First-principles data

HSE06 hybrid DFT run on Mg3ZnSi2O8 (space group R-3m) finished: theoretical bandgap = 5.61 eV
DFT (PBEsol) run on Cd₂STe (space group P3m1, no. 156), (0001)-plane biaxial strain: +3% finished: perpendicular strain ε⊥ along the (0001) normal = -2.532 %
HSE06@PBE run on SnSiO₄ (space group Cmmm, no. 65), (100)-plane biaxial strain: -4.5% finished: theoretical minimum direct band gap = 4.790 eV
DFT-LDA run on hexagonal-diamond germanium (space group P6₃/mmc, no. 194), uniaxial ε_[112̄0] = +1%, ε⊥ = 0 (remark: without LO-TO splitting) finished: ω_max(Γ) = 295 cm-1; vs lab value: unstrained Ge (4-layer polytype, P63/mmc): highest zone-centre phonon 299 cm⁻¹ (powder, Raman)
SevenNet-l3i5 (machine-learned potential) run on Al3GaSb2As2 (space group Pmm2) finished: bulk modulus = 56 GPa
r2SCAN meta-GGA run on TaW₂ (space group Fmmm, no. 69), (001)-plane biaxial strain: +1.5% finished: softest optical mode frequency at q = 0 (negative if unstable) = 125.2 cm-1
PET-OMAD-S (machine-learned potential) run on GaInAsSb (space group P3m1, no. 156), (0001)-plane biaxial strain: +1.5% finished: E_strain = 3.698 meV per atom, mean in-plane stress σ∥ (positive = tensile) = 1.393 GPa
PET-OMat-S (machine-learned potential) run on PtCu₂Al₃ (space group P4/mmm, no. 123) finished: bulk modulus = 133 GPa